* Sr5Ta4O15 (P-3m1): HSE calculated band gap 4.5 eV; vs measured: band gap = 4.51 eV (powder, optical absorption)
* O8P2RbTa (C2/m): r2SCAN+rVV10 calculated band gap 4.0 eV
* Al5Sb3Te3 (P222_1): HSE calculated band gap 1.6 eV
* rocksaline MgMoN2: evGW0 calculated band gap 1.3 eV
* double perovskite Cs2F6InNa: HSE calculated band gap 7.8 eV
* Se3TeZn4 (I-42m): G0W0 with spin-orbit coupling calculated band gap 2.4 eV
* BaO4Tm2 (Cmcm): HSE (remark: 4f levels left out) calculated band gap 4.4 eV
* BeNa2Se2 (Ibam): HSE calculated band gap 3.9 eV